Computed values

cubic CrGa₄ [Im3̄m], neutral gallium vacancy, 25-atom cell, Ga-rich
functional: PBEsol
formation energy: 3.29 eV

orthorhombic Sc₂Pd₂Ga [Immm], (001) facet, 11.5 Å film
functional: PBEsol
surface energy: 1.41 J/m2

CaY2Te3, (010) film, about 9 Å thick, with Sr for the outermost Ca
functional: PBEsol
work function: 2.72 eV

trigonal Ni₆BSi₂ [P31m]
functional: MS-B86bl
density of states within about 0.4 eV of the Fermi level: 0.473 states/eV per atom

tetragonal Nb₅Pd₄As₄ [I4/m]
functional: PBEsol
formation energy: -0.57 eV/atom

monoclinic WNi₄ [C2/m]
functional: HISS
remark: doubtful: it relaxed to a cell whose proportions differ from the given one's by over 8%
volume: 13.0 Å³/atom
measured: WNi4 (I4/m): volume 11.67 Å³/atom (diffraction)

orthorhombic Zn₃SSeTe [Imm2], (100) facet, 4.0 Å film
functional: HSE06
computed band gap: 2.82 eV

CaMgLa2 [P4/mmm], (110) surface, 8.5 Å film
functional: r²SCAN+D3(BJ)-ATM
surface energy: 0.80 J/m2

Ru4Ir [P-6m2], Pd substituting for Ru (site 1 of 5), 4.17% Pd
functional: PBEsol
density of states within about 0.4 eV of the Fermi level: 0.836 states/eV per atom

SnGeSe2, neutral Ge vacancy (site 1 of 2) in a sheet, 32-atom cell, from the pure elements
functional: vdW-DF-cx
remark: doubtful: it includes the strain energy of another functional's geometry
formation energy: 1.15 eV

trigonal Na₂SrO₂ [P3̄m1]
functional: MACE-MPA-0+D3(BJ) (machine-learned potential)
volume: 15.1 Å³/atom

trigonal InGeTe₃ [P3̄1m], isolated sheet, 1 layer
functional: PET-OMat-S+D3(BJ) (machine-learned potential)
cleavage energy: 0.32 J/m2